DFT results

1. YSb3O6 (R-3): HSE E$_{form}$ -1.8 eV/atom
2. orthorhombic Cu1 La1 Ni2 S1 Si5 Y2 (Pmmn): r²SCAN ρ 5.41 g/cm³, energy above the convex hull of competing phases 33 meV per atom, cohesive energy E$_{c}$ 5.30 eV/atom, DOS at E$_{F}$ 0.23 per eV per atom
3. (01$\bar{1}$5) rhombohedral As2 Cs1 Cu3 O8 Rb2 surface (R$\bar{3}$m): r²SCAN (remark: may be polar) surface energy γ 0.5 J m⁻²
4. orthorhombic Cs1 La1 Te3 Zn1 (Cmcm): r²SCAN+rVV10 cell volume per atom 38 Å³/atom [experiment: volume 37.97 Å³/atom (153 K, diffraction)]
5. (101) monoclinic O5 Sb2 Si1 surface (P2$_{1}$/c): r²SCAN surface energy γ 0.1 J m⁻²
6. (011) triclinic O19 Ti10 surface (P$\bar{1}$): r²SCAN work function Φ 4.2 eV
7. tetragonal Co1 Ga1 Nb4 (P4/mcc): revTPSS cell volume per atom 16 Å³/atom
8. (010) orthorhombic Co1 Tc3 surface (Pmm2): RPBE (remark: on the Tc7Co side of (010), next to Co and Tc) RPBE energy of N$_{2}$ fragments coadsorbed on neighboring sites -1.82 eV
9. (10$\bar{1}$1) trigonal Ga2 Ge3 O14 Sn1 Sr3 surface (P321): r²SCAN surface energy γ 1.2 J m⁻²
10. cubic Cd1 Ni4 Pr1 (F$\bar{4}$3m): r²SCAN E$_{form}$ -0.2 eV/atom
11. orthorhombic Cu1 K1 Se3 Te1 Y2 (Cmcm): r²SCAN+rVV10 magnetic moment 0.0 μB/atom
12. monoclinic Co2 Cr1 Pd4 (C2/m): r²SCAN E$_{form}$ 0.0 eV/atom
13. ScCo2Si (Fm-3m), (331) surface: r²SCAN surface energy γ 2.0 J m⁻²
14. CdZn4S5 (P3m1): r²SCAN+rVV10 incompressibility 76 GPa
15. monoclinic Cd1 Ni1 O6 Si2 (C2/c): r²SCAN+U ρ 4.88 g/cm³, energy above the convex hull of competing phases -3 meV per atom
16. trigonal Hf1 I18 Mg3 Sn4 (P3): HSE cell volume per atom 43 Å³/atom
17. zinc orthosilicate-II: evGW0 from r²SCAN minimum vertical QP gap in eigenvalue-only self-consistent GW with fixed W (evGW0) 6.18 eV [experiment: Zn2SiO4 (willemite, R-3): band gap 5.4 eV]
18. tetragonal copper(I) orthovanadate (Cu$_{3}$VO$_{4}$) (I$\bar{4}$2m): r²SCAN (remark: no self-trapped carrier was found) stabilization energy due to electron self-trapping 0.00 eV
19. orthorhombic Ge1 Sr5 Te3 (Cmcm): r²SCAN+rVV10 E$_{form}$ -1.5 eV/atom
20. tetragonal As3 Sc1 Zr2 (P4/nmm), slab: large: r²SCAN r²SCAN adsorption energy of H 0.20 eV
21. orthorhombic Ba1 Ga1 K2 N4 Ta1 (Pnna): GGA-PBEsol cell volume per atom 19 Å³/atom
22. orthorhombic Cs2 O3 W1 (Immm): HSE calculated band gap E$_{g}$ 0.0 eV
23. Li2HgS2 (Pna21): r²SCAN+rVV10 ρ 4.78 g/cm³, energy above the convex hull of competing phases 71 meV per atom, cohesive energy E$_{c}$ 2.96 eV/atom
24. rhombohedral Co3 Cu2 Ge2 Hf3 Sb3 Sc2 (R3m): r²SCANh E$_{form}$ -0.6 eV/atom